Simulation summary

Li2Ga in Cmcm, neutral Ga-on-Li antisite (8-fold site), 36-atom cell
functional: r2SCAN
mean outward shift of the defect site's first shell of neighbours: -0.010 Å
largest shift of a host atom: 0.070 Å

marcasite-type RuTe2 in Pnnm, #58
functional: PET-OMat-S (machine-learned potential)
energy of formation: -0.32 eV/atom
expt.: RuTe2 (Pa-3): formation enthalpy = -121.1 kJ/mol (powder, 298.15 K, Knudsen effusion mass spectrometry at 860-1030 K)

barium hafnium zirconium oxide (Ba3HfZr2O9) in P4/mmm, #123, K incorporated on the Ba sublattice (site 1 of 2), 1 of 6 replaced
functional: PET-OMat-S (machine-learned potential)
substitution energy: 3.72 eV

titanium nitride (TiN), (001)-oriented surface, t_film = 8.5 Å
functional: PBE
surface energy: 1.29 J/m2

intermetallic AgPt3Au2 in C2, #5, (100)-oriented surface, t_film = 9.3 Å
functional: PBEsol
surface energy: 1.35 J/m2

anti-CdCl2-type Cs2O, N incorporated on the O sublattice, N doping level: 25%
functional: revPBE+D3(BJ)
net spin moment of the cell: 1 μB
largest spin moment on one atom: 1.001 μB

LiAlNi4Se8 in I-4m2
functional: PBEsol
density of states within about 0.4 eV of the Fermi level: 0.609 states/eV per atom

TaV4, (110) film, about 8 Å thick ({321} on the underlying cubic axes)
functional: PBE
work function: 4.20 eV

Si3GeSn2 in I-4m2, #119, (100)-oriented surface, 8.3 Å slab, dangling bonds saturated with H
functional: MACE-MPA-0 (machine-learned potential)
surface energy relative to the bulk and H2 molecules: 0.200 J/m²

cubic TiH2, (110)-oriented surface, t_film = 7.7 Å
functional: r2SCAN
density of states within about 0.2 eV of the Fermi level: 0.458 states/eV per atom

Ta3NbN4O4 in Cm
functional: PBE
volume: 13.7 Å³/atom

bismuth vanadium carbide (BiVC2) in P3m1, #156, free-standing 2D crystal, N = 2 layers
functional: PBE+D3(BJ)
mean distance to the nearest neighbour: 2.102 Å
height between the outermost atoms: 20.46 Å
mean spacing of the layers: 11.84 Å

GeZrO4 in Cmmm, (100) surface, 9.9 Å film
functional: PBEsol
remark: doubtful: it includes the strain energy of another functional's geometry
surface energy: 1.01 J/m2

AuCu3-type In3Y, (111)-oriented surface, t_film = 10.7 Å
functional: PBE
work function: 3.94 eV

SrSbSe2F in P4/nmm, #129, free-standing 2D crystal, 1-layer-thick film
functional: PBEsol+D3(BJ)
remark: doubtful: it includes the strain energy of another functional's geometry
energy of formation: -1.74 eV/atom

gallium aluminum antimonide (GaAlSb2) in Pmc2_1, #26, (010)-oriented surface, t_film = 22.5 Å
functional: HSE06@PBE
electron affinity: 3.77 eV

Si2CSn in I-42d, #122
functional: PBEsol
shear modulus (Hill average): 68.81 GPa
Young's modulus (Hill average): 172.0 GPa
elastic constant C11: 194.7 GPa
elastic constant C12: 64.01 GPa
elastic constant C13: 89.54 GPa
elastic constant C33: 155.4 GPa

scandium indium nitride (ScInN2) in Pmm2, #25
functional: LDA
remark: doubtful: it includes the strain energy of another functional's geometry
energy of formation: -1.11 eV/atom

intermetallic GaSn, (100)-cut slab, thickness ≈ 11 Å, Pb substituted for the outermost Sn
functional: PBE
density of states within about 0.2 eV of the Fermi level: 0.558 states/eV per atom

Ga2PBr, sheet
functional: PBEsol+SOC
work function: 5.33 eV

rock-salt RbBr, neutral native Rb interstitial, calculated in a cell of 32 atoms
functional: PBE
remark: doubtful
net spin moment of the cell: 0.002 μB
largest spin moment on one atom: 0.000 μB

WNbS2Se2 in Cm, #8
functional: GFN1-xTB (tight binding)
density of states within about 0.4 eV of the Fermi level: 0.650 states/eV per atom

TiGe2O6 in C2
functional: rigid-ion Morse (force field)
volume: 17.6 Å³/atom

Nb4C3 in R-3m, (11-20) surface, 6.2 Å film
functional: PBE
work function: 3.62 eV